Calculated properties

With AM05, we obtain for Pd2ZrGa in Fm-3m, #225 an atomic volume of 16.1 A^3/atom.
With vdW-DF-cx, we obtain for CsSc(SeO3)2 in Pnma an atomic volume of 17.0 A^3/atom. Measurements on it find a volume of 17.12 Å³/atom (298 K, diffraction).